Computed values

1. monoclinic YScAlIn3Te6 [C2, no. 5], 47% unlike-species pairs, C2 ordering: PBEsol volume 30.1 Å³/atom
2. cubic NiO: r²SCAN+rVV10 (remark: doubtful) volume 9.1 Å³/atom [observed: volume 9.08 Å³/atom (diffraction)]
3. trigonal CsCdCoH6 [P312, no. 149]: PET-OMat-S (machine-learned potential) volume 14.0 Å³/atom
4. BaBi2PdO5 [P4/mbm]: HSE06 volume 15.0 Å³/atom
5. In3S4 [Cmmm], -1% uniaxial strain along [010]: r2SCAN volume 22.6 Å³/atom [observed: unstrained In3S4 (Fd-3m): volume 22.02 Å³/atom (diffraction)]
6. trigonal TaW4MoP6 [P3m1, no. 156]: PBEsol volume 15.9 Å³/atom
7. orthorhombic TaNb3Ni8Cu4 [Fmm2, no. 42], external pressure of 5 GPa: r2SCAN volume 12.1 Å³/atom
8. NiS2 [P63mc]: rVV10 volume 16.8 Å³/atom [observed: NiS2 (Pa-3): volume 15.33 Å³/atom (diffraction)]
9. monoclinic Pb3Zn4Te7 [Cm, no. 8]: PBE0 volume 35.5 Å³/atom
10. trigonal CdMg7S5Se3 [P3m1, no. 156]: SevenNet-0 (machine-learned potential) volume 24.9 Å³/atom
11. orthorhombic InSb [Cmcm, no. 63], external pressure of 2 GPa: PET-OMAD-S (machine-learned potential) volume 26.0 Å³/atom [observed: InSb (F-43m) at ambient pressure: volume 33.85 Å³/atom (diffraction)]
12. tetragonal Ta2Co2Ag [P4/mbm, no. 127]: vdW-DF3-opt2 volume 14.5 Å³/atom
13. triclinic C10H14N4O3 [P-1, no. 2]: rVV10 volume 9.2 Å³/atom [observed: volume 9.83 Å³/atom (298 K, diffraction)]
14. tetragonal Na2AlH5 [P4/mmm, no. 123], (110) in-plane biaxial strain of +2.4%: AM05 volume 12.7 Å³/atom
15. hexagonal Ti3ZrBi2P2 [P-6m2, no. 187], external pressure of 10 GPa: r2SCAN volume 18.2 Å³/atom
16. orthorhombic VPdPt [Fddd, no. 70]: r2SCAN volume 14.2 Å³/atom
17. Sc5HfMn4 [P4/mmm]: PET-OMat-S (machine-learned potential) (remark: doubtful: it relaxed to a cell whose proportions differ from the given one's by over 8%) volume 18.5 Å³/atom
18. rhombohedral Hf3VSe8 [R-3m, no. 166]: rev-vdW-DF2 volume 24.3 Å³/atom
19. HfTi3Sn2 [P-3m1]: r2SCAN volume 19.1 Å³/atom
20. rhombohedral Nb2Zr2CN3 [R-3m, no. 166]: vdW-DF-cx volume 11.4 Å³/atom
21. Mg4ZnSe5 [R-3m]: vdW-DF volume 21.8 Å³/atom
22. tetragonal RePt6Zn [P4/mmm, no. 123]: r2SCAN volume 15.0 Å³/atom
23. Y2Ir6Al [C2/m]: PBEsol volume 17.1 Å³/atom
24. orthorhombic TaC [Cmcm, no. 63]: PET-MAD-S 1.6 (machine-learned potential) volume 12.3 Å³/atom [observed: TaC (Fm-3m): volume 11.04 Å³/atom (diffraction)]
25. NaNCO [R3m]: PBEsol volume 14.2 Å³/atom [observed: volume 13.93 Å³/atom (diffraction)]
26. orthorhombic SnIn2Se2Te2 [Imm2, no. 44]: r2SCAN volume 29.3 Å³/atom
27. Tl2NbBr2I4 [I4/mmm]: r2SCAN volume 36.8 Å³/atom
28. rhombohedral Sr4Te3 [R-3m, no. 166], -1.6% uniaxial strain parallel to [1-100]: r2SCAN volume 41.1 Å³/atom
29. tetragonal V2Sn [I4/mmm, no. 139], (001) in-plane biaxial strain of +4.5%: PBEsol volume 16.1 Å³/atom
30. hexagonal Fe6GaGe [P-6m2, no. 187], (0001) in-plane biaxial strain of -3%: r2SCAN volume 11.7 Å³/atom
31. Ta4Pd3Au [Pm], -0.5% biaxial strain in the (100) plane: PBEsol volume 16.4 Å³/atom
32. tetragonal Cr5B3 [I4/mcm, no. 140], external pressure of 6 GPa: PBEsol volume 8.8 Å³/atom [observed: Cr5B3 (I4/mcm) at ambient pressure: volume 9.91 Å³/atom (diffraction)]